First-principles data

ZnCN2 (R-3m)
functional: HSE06
calculated band gap: 3.4 eV
measured: ZnCN2 (I-42d): band gap 4.32 eV (indirect gap)

Li2Tl2GeTe4 (Fmm2)
functional: HSE06
calculated band gap: 1.0 eV

MgZn2S3 (Cc)
functional: r²SCAN
calculated band gap: 3.1 eV

NaMgSn (Imm2)
functional: r²SCAN
calculated band gap: 0.0 eV

HfCl2 (R3m)
functional: HSE06+D3
calculated band gap: 1.4 eV

CuPS (Pnma)
functional: HSE06
calculated band gap: 0.5 eV

Cd4ZnSe5 (R3m), start: r²SCAN
functional: GW (G₀W₀@r2SCAN)
calculated band gap: 1.9 eV

CuHg2AlTe4 (I-42m)
functional: HSE06
calculated band gap: 1.0 eV

TaSbO5 (C2/c), start: r²SCAN
functional: GW (G₀W₀@r2SCAN)
calculated band gap: 4.8 eV

PdGe2 (Pnnm)
functional: r2SCAN+rVV10
calculated band gap: 0.0 eV

Ti3SnO8 (P2)
functional: HSE06
calculated band gap: 4.0 eV

ordered Zr0.5Ti0.5N (P4/mmm)
functional: r²SCAN
calculated band gap: 0.0 eV

orthorhombic CaZrO3 (Pnma)
functional: an optimally tuned hybrid with spin-orbit coupling
calculated band gap: 6.4 eV

SrCaPb (Pnma)
functional: HSE06
calculated band gap: 0.7 eV

α-cristobalite SiO2 (P4_12_12)
functional: r2SCAN+rVV10
calculated band gap: 6.3 eV
measured: SiO2 (α-quartz, P3121): band gap 8.9 eV

Ca2Mn3O8 (C2/m)
functional: r2SCAN+U
calculated band gap: 2.0 eV

rock-salt PbSe
functional: HSE06
calculated band gap: 0.7 eV
measured: band gap 0.26 eV (295 K, optical absorption edge)

Ba(ClO4)2 (Fddd)
functional: evGW0
calculated band gap: 10.4 eV

ZnAl2Se2S2 (C2)
functional: HSE06
calculated band gap: 3.5 eV

BaMg2O3 (Immm)
functional: HSE06
calculated band gap: 4.7 eV

Ca3ZnS4 (P-43m)
functional: HSE06
calculated band gap: 3.5 eV

In2Se (P-3m1)
functional: HSE06
calculated band gap: 0.0 eV

ScSbTe3 (Pnma)
functional: HSE06+D3
calculated band gap: 1.1 eV

Ca3Al2Ge3O12 garnet
functional: r2SCANh
calculated band gap: 5.5 eV
measured: optical gap 6.0 eV (garnet, approximate, absorption edge near 210 nm, diffuse reflectance)